Computed values

Li₂AgBiS₄ (I4̄2m, tetragonal)
functional: optPBE-vdW
formation energy from the elements: -0.6 eV atom⁻¹

Sc₂SbBi (P6₃/mmc, hexagonal), at 4 gigapascals
functional: PET-OMat-S (machine-learned potential)
minimum optical phonon frequency ω_min at the Γ point (imaginary modes negative): 58.28 cm⁻¹

HfTi₂SiC₄ (P3m1, trigonal)
functional: DFT (r2SCAN)
CBM effective mass: 0.68 mₑ

MnGa₂O₄ (P3̄m1, trigonal)
functional: r2SCAN+rVV10
remark: not the ground state
magnetization M: 0.7 Bohr magnetons per atom

Ta₂RuAl (Immm, orthorhombic)
functional: DFT (r2SCAN)
volume per atom: 16 Å^3/atom

V₂Ru₃Ir₃ (P6̄m2, hexagonal)
functional: DFT (r2SCAN)
mean density of states in a window of roughly ±0.2 eV centred on EF: 1.105 states/eV per atom

LaSc₂NC₂ (P3̄m1, trigonal)
functional: hybrid DFT (HSE06)
volume per atom: 14 Å^3/atom

PbSb₂O₆ (C2/m, monoclinic)
functional: vdW-DF2
theoretical VBM–CBM gap: 0.7 eV
experiment: PbSb2O6 (P-31m): optical gap = 3.54 eV (taking the edge as indirect, at an unstated temperature, by diffuse reflectance, on a powder)